Calculated properties

With PBEsol, we obtain for Rb2LaAgI6 (P-3m1) (remark: doubtful: the cell is unstable against strain in DFT) an elastic stiffness coefficient c11 of 22.06 GPa, an elastic stiffness coefficient c12 of 9.85 GPa, an elastic stiffness coefficient c13 of 6.06 GPa, an elastic stiffness coefficient c33 of 20.47 GPa and an elastic stiffness coefficient c44 of -5.51 GPa.

With PBEsol, we obtain for Sr2LaSi6 (P6/mmm) an elastic stiffness coefficient c11 of 80.89 GPa, an elastic stiffness coefficient c12 of 89.46 GPa, an elastic stiffness coefficient c13 of 36.77 GPa, an elastic stiffness coefficient c33 of 96.36 GPa and an elastic stiffness coefficient c44 of 55.41 GPa.

Calculations on ScAu2NiB (P4/mmm) with SevenNet-0 (machine-learned potential) yield an elastic stiffness coefficient c11 of 263.9 GPa, an elastic stiffness coefficient c12 of 94.31 GPa, an elastic stiffness coefficient c13 of 112.9 GPa, an elastic stiffness coefficient c33 of 317.2 GPa and an elastic stiffness coefficient c44 of -10.44 GPa.

With MACE-MPA-0 (machine-learned potential), we obtain for LaScCu2O2Te2 (P4mm) (remark: doubtful: the cell is unstable against strain in DFT) an elastic stiffness coefficient c11 of 126.2 GPa, an elastic stiffness coefficient c12 of 34.72 GPa, an elastic stiffness coefficient c13 of 41.28 GPa, an elastic stiffness coefficient c33 of 79.49 GPa and an elastic stiffness coefficient c44 of -48.26 GPa.

With PET-OMat-S (machine-learned potential), we obtain for Pb2ZnSn2S5 (R-3m) an elastic stiffness coefficient c11 of 14.09 GPa, an elastic stiffness coefficient c12 of 102.4 GPa, an elastic stiffness coefficient c13 of 45.03 GPa, an elastic stiffness coefficient c33 of 88.14 GPa and an elastic stiffness coefficient c44 of -5.38 GPa.

With SevenNet-0 (machine-learned potential), we obtain for ordered Na0.5K0.5H (R3m) (remark: doubtful: the cell is unstable against strain in DFT) an elastic stiffness coefficient c11 of -15.33 GPa, an elastic stiffness coefficient c12 of 45.04 GPa, an elastic stiffness coefficient c13 of 2.07 GPa, an elastic stiffness coefficient c33 of 42.62 GPa and an elastic stiffness coefficient c44 of -29.80 GPa.

With PET-OMat-S (machine-learned potential), we obtain for TiNbMoSi5 (P4/mmm) (remark: doubtful: it relaxed to a cell whose proportions differ from the given one's by over 8%) an elastic stiffness coefficient c11 of 119.5 GPa, an elastic stiffness coefficient c12 of 181.8 GPa, an elastic stiffness coefficient c13 of 118.3 GPa, an elastic stiffness coefficient c33 of 186.2 GPa and an elastic stiffness coefficient c44 of -1.31 GPa.

Calculations on BaTiIrIn (F-43m) with PBEsol (remark: doubtful: the cell is unstable against strain in DFT) yield an elastic stiffness coefficient c11 of 118.5 GPa, an elastic stiffness coefficient c12 of 86.02 GPa and an elastic stiffness coefficient c44 of -106.8 GPa.

With PBEsol, we obtain for LiRbHgTe (F-43m) (remark: doubtful: the cell is unstable against strain in DFT) an elastic stiffness coefficient c11 of 34.62 GPa, an elastic stiffness coefficient c12 of 13.30 GPa and an elastic stiffness coefficient c44 of -28.11 GPa.

Calculations on Ge2N2S (I4/mmm) with SG4 (remark: doubtful: the cell is unstable against strain in DFT) yield an elastic stiffness coefficient c11 of 128.4 GPa, an elastic stiffness coefficient c12 of 223.7 GPa, an elastic stiffness coefficient c13 of 35.04 GPa, an elastic stiffness coefficient c33 of 317.0 GPa and an elastic stiffness coefficient c44 of 26.75 GPa.

With PBEsol, we obtain for TiW2RuN4 (P-3m1) (remark: doubtful: the cell is unstable against strain in DFT) an elastic stiffness coefficient c11 of 593.7 GPa, an elastic stiffness coefficient c12 of 229.7 GPa, an elastic stiffness coefficient c13 of 196.6 GPa, an elastic stiffness coefficient c33 of 677.5 GPa and an elastic stiffness coefficient c44 of -513.8 GPa.

With PBEsol, we obtain for CuSbSiTe4 (I-4) (remark: doubtful: the cell is unstable against strain in DFT) an elastic stiffness coefficient c11 of 43.60 GPa, an elastic stiffness coefficient c12 of 18.28 GPa, an elastic stiffness coefficient c13 of 18.74 GPa, an elastic stiffness coefficient c33 of 15.00 GPa and an elastic stiffness coefficient c44 of 5.77 GPa.

With PET-OMAD-S+D3(BJ) (machine-learned potential), we obtain for CsNaLiAs (R3m) an elastic stiffness coefficient c11 of 42.53 GPa, an elastic stiffness coefficient c12 of 6.51 GPa, an elastic stiffness coefficient c13 of 5.56 GPa, an elastic stiffness coefficient c33 of 28.09 GPa and an elastic stiffness coefficient c44 of -0.15 GPa.

Calculations on GaNbF6 (Fm-3m) with PET-MAD-S 1.6 (machine-learned potential) yield an elastic stiffness coefficient c11 of 17.95 GPa, an elastic stiffness coefficient c12 of 6.32 GPa and an elastic stiffness coefficient c44 of -7.85 GPa.

With vdW-DF-C09, we obtain for LaCuAu2 (I4/mmm) (remark: doubtful: the cell is unstable against strain in DFT) an elastic stiffness coefficient c11 of 83.96 GPa, an elastic stiffness coefficient c12 of 152.8 GPa, an elastic stiffness coefficient c13 of 110.2 GPa, an elastic stiffness coefficient c33 of 132.2 GPa and an elastic stiffness coefficient c44 of -18.28 GPa.

Calculations on AgScMnCl6 (P312) with MACE-MPA-0 (machine-learned potential) yield an elastic stiffness coefficient c11 of 61.20 GPa, an elastic stiffness coefficient c12 of 49.86 GPa, an elastic stiffness coefficient c13 of 17.89 GPa, an elastic stiffness coefficient c33 of 35.59 GPa and an elastic stiffness coefficient c44 of 1.92 GPa.

With MACE-MPA-0 (machine-learned potential), we obtain for ordered HfGa0.5Al0.5 (Fm-3m) (remark: doubtful: the cell is unstable against strain in DFT) an elastic stiffness coefficient c11 of 113.7 GPa, an elastic stiffness coefficient c12 of 143.0 GPa and an elastic stiffness coefficient c44 of 33.17 GPa.

Calculations on PtCu2Al (F-43m) with SevenNet-0 (machine-learned potential) yield an elastic stiffness coefficient c11 of 150.8 GPa, an elastic stiffness coefficient c12 of 172.6 GPa and an elastic stiffness coefficient c44 of 58.52 GPa.

Calculations on RbKSe6At2 (R3) with PBEsol yield an elastic stiffness coefficient c11 of 11.94 GPa, an elastic stiffness coefficient c12 of 11.04 GPa, an elastic stiffness coefficient c13 of 4.20 GPa, an elastic stiffness coefficient c33 of 6.36 GPa and an elastic stiffness coefficient c44 of 1.86 GPa.

With EAM (force field), we obtain for CuPt3Al8 (Pm-3m) an elastic stiffness coefficient c11 of 114.1 GPa, an elastic stiffness coefficient c12 of 83.14 GPa and an elastic stiffness coefficient c44 of -12.24 GPa.

With vdW-DF3-opt2, we obtain for BaMgO2 (P4/nmm) (remark: doubtful: the cell is unstable against strain in DFT) an elastic stiffness coefficient c11 of 111.0 GPa, an elastic stiffness coefficient c12 of 161.7 GPa, an elastic stiffness coefficient c13 of 40.41 GPa, an elastic stiffness coefficient c33 of 172.0 GPa and an elastic stiffness coefficient c44 of 40.07 GPa.

Calculations on MnRuAuAl (F-43m) with AM05 (remark: doubtful: the cell is unstable against strain in DFT) yield an elastic stiffness coefficient c11 of 161.5 GPa, an elastic stiffness coefficient c12 of 201.1 GPa and an elastic stiffness coefficient c44 of 108.9 GPa.

Calculations on InZn2 (R-3m) with HSE06 (remark: doubtful: the cell is unstable against strain in DFT) yield an elastic stiffness coefficient c11 of 36.29 GPa, an elastic stiffness coefficient c12 of 58.12 GPa, an elastic stiffness coefficient c13 of 37.67 GPa, an elastic stiffness coefficient c33 of 76.17 GPa and an elastic stiffness coefficient c44 of 18.12 GPa.

Experiment gives V (Im-3m) a C11 of 228 GPa (single crystal, 300 K), a C12 of 119 GPa (single crystal, 300 K) and a C44 of 42.5 GPa (single crystal, 293 K, ultrasonic). With PET-OMAD-S (machine-learned potential), we obtain for V (Im-3m) (started as R-3m) an elastic stiffness coefficient c11 of 213.0 GPa, an elastic stiffness coefficient c12 of 136.4 GPa, an elastic stiffness coefficient c44 of -6.26 GPa and an energy relative to the body-centred cubic (bcc) structure of -0.26 meV/atom.

Calculations on Pb2ZnSnSe4 (R-3m) with PET-OMat-S (machine-learned potential) yield an elastic stiffness coefficient c11 of 49.72 GPa, an elastic stiffness coefficient c12 of 55.34 GPa, an elastic stiffness coefficient c13 of 38.46 GPa, an elastic stiffness coefficient c33 of 80.78 GPa and an elastic stiffness coefficient c44 of 18.70 GPa.

Calculations on ZnAgIn (P4/nmm) with PET-OMat-S (machine-learned potential) yield an elastic stiffness coefficient c11 of 49.67 GPa, an elastic stiffness coefficient c12 of 65.22 GPa, an elastic stiffness coefficient c13 of 39.37 GPa, an elastic stiffness coefficient c33 of 133.8 GPa and an elastic stiffness coefficient c44 of 24.35 GPa.

Calculations on CoAuP (P4/nmm) with PBEsol (remark: doubtful: the cell is unstable against strain in DFT) yield an elastic stiffness coefficient c11 of 5.91 GPa, an elastic stiffness coefficient c12 of 321.2 GPa, an elastic stiffness coefficient c13 of 161.5 GPa, an elastic stiffness coefficient c33 of 255.5 GPa and an elastic stiffness coefficient c44 of -67.37 GPa.

With PET-OMat-S (machine-learned potential), we obtain for MgInBi (F-43m) an elastic stiffness coefficient c11 of 62.75 GPa, an elastic stiffness coefficient c12 of 23.02 GPa and an elastic stiffness coefficient c44 of -1.80 GPa.

Calculations on ordered Mg0.25Cd0.75B2 (P6/mmm) with MACE-MPA-0 (machine-learned potential) yield an elastic stiffness coefficient c11 of 295.9 GPa, an elastic stiffness coefficient c12 of 123.1 GPa, an elastic stiffness coefficient c13 of 68.11 GPa, an elastic stiffness coefficient c33 of 106.8 GPa, an elastic stiffness coefficient c44 of -17.00 GPa and a Γ-point frequency of the computational cell's topmost phonon branch of 632.0 cm^-1.

With PBEsol, we obtain for Na2MgSiTe4 (I-4) (remark: doubtful: the cell is unstable against strain in DFT) an elastic stiffness coefficient c11 of 42.75 GPa, an elastic stiffness coefficient c12 of 17.94 GPa, an elastic stiffness coefficient c13 of 18.68 GPa, an elastic stiffness coefficient c33 of 14.11 GPa and an elastic stiffness coefficient c44 of 8.16 GPa.

With HSE06, we obtain for PbSiP2 (I-42d) (remark: doubtful: the cell is unstable against strain in DFT) an elastic stiffness coefficient c11 of 137.1 GPa, an elastic stiffness coefficient c12 of 66.95 GPa, an elastic stiffness coefficient c13 of 44.41 GPa, an elastic stiffness coefficient c33 of 50.92 GPa and an elastic stiffness coefficient c44 of 24.99 GPa.

Calculations on RbCs2P (Fm-3m) with MACE-MPA-0+D3(BJ) (machine-learned potential) yield an elastic stiffness coefficient c11 of 18.18 GPa, an elastic stiffness coefficient c12 of 18.44 GPa and an elastic stiffness coefficient c44 of 13.25 GPa.